Compound, Space group, Case, observed, Functional, Result
ScGaAlN₃ (scandium gallium aluminum nitride), P-3m1, -, -, PET-OMAD-S (machine-learned potential), volume 9.6 Å^3/atom
Zn3TeO2, Cmc21, -, -, DFT (PBEsol), conduction-band effective mass 0.11 m0
Li₂Mg₂SbBi, P4mm, -, -, DFT (PBEsol), stiffness matrix element C13 13.58 GPa; stiffness matrix element C33 56.19 GPa; stiffness matrix element C44 10.03 GPa; ν (Hill average) 0.280; longitudinal sound speed in the polycrystalline material 3.264 km/s; transverse elastic wave velocity in the polycrystal 1.805 km/s
Heusler AlCo₂Nb, -, "biaxial ε_∥ = -0.8%, (001) plane", unstrained AlCo2Nb (Fm-3m): ordered moment 0.67 μB (for Co), WC, density of electronic states g(E) within roughly 0.2 eV on either side of the Fermi level 0.397 states/eV per atom; average v_F 2.890 10⁵ m/s; spin polarisation of the electronic states near the Fermi level 38.61 %; maximum site-projected spin moment 0.930 Bohr magnetons